compound, space group, case, theory, remark, volume [Å³/atom], experiment
Ca2MgB2O6, C2/m, -, PET-OMat-S (machine-learned potential), -, 10.7, -
tetragonal lanthanum rhodium nickel boride (LaRh2NiB), P4/mmm, -, DFT (r2SCAN), -, 14.8, -
Sn5GeSi3C, Cm, -4.5% biaxial strain in the (001) plane, HSE12, -, 23.2, -
Ti4C2PS, P-6m2, -, DFT (r2SCAN), -, 12.5, -
trigonal Sn2Ge5Si, P3m1, -, optPBE-vdW, -, 26.7, -
tetragonal SrRh2B2N, I4/mmm, at p = 5 GPa, rev-vdW-DF2, -, 12.2, -
In2BN2P, Imm2, -, PET-OMat-S (machine-learned potential), -, 14.5, -
tetragonal titanium cobalt silicide (TiCoSi), P4/nmm, at p = 15 GPa, hybrid DFT (HSE06), -, 12.1, -
cubic BaZrO3, -, -, DFT-PBEsol, -, 14.6, volume 14.73 Å³/atom (diffraction)
orthorhombic titanium vanadium niobium oxide (TiVNb2O8), Immm, -, DFT (r2SCAN), -, 11.1, -
VSb2, I4/mcm, -2% biaxial strain in the (110) plane, DFT (r2SCAN), -, 19.5, "unstrained VSb2 (I4/mcm): volume 20.18 Å³/atom (293 K, diffraction)"
rhombohedral palladium nickel germanide (PdNi2Ge4), R-3m, +1.5% equibiaxial strain in (0001), DFT (r2SCAN), -, 15.5, -
cubic Ru-Pt-Ga compound RuPtGa2, Fm-3m, -, DFT-PBEsol, -, 13.9, -
orthorhombic Ag2CdZrSe2Te2, Fmm2, -, DFT-PBEsol, -, 29.6, -
rhombohedral Ca-Pd-Cu compound CaPdCu2, R3m, -, PET-OMat-S (machine-learned potential), -, 19.1, -
Ba2Ru, P63mc, -, DFT-PBEsol, -, 34.7, -
tetragonal aluminum indium telluride (AlIn3Te4), I422, -, MS0, -, 30.7, -
V2AlC MAX phase, P63/mmc, uniaxially strained by -1% along [11-20], DFT (r2SCAN), -, 11.8, -
orthorhombic Br4I3Cl, Imm2, -, r2SCAN+D3(BJ), doubtful: it relaxed to a cell whose proportions differ from the given one's by over 8%, 35.3, -
cubic lithium silver telluride (LiAgTe), F-43m, -, rSCAN, -, 24.0, -
trigonal InGa5As3Sb3, P3m1, +1.6% equibiaxial strain in (0001), N12, -, 27.2, -
tetragonal Ta-Nb-Au compound TaNb2Au3, P4/mmm, -, SG4, -, 16.9, -
tetragonal Mo-Ir-Al compound MoIr3Al2, P4/mmm, -, DFT-PBEsol, -, 13.7, -
rhombohedral tantalum vanadium nitride (TaV2N3), R32, -, PET-OMAD-S (machine-learned potential), -, 9.2, -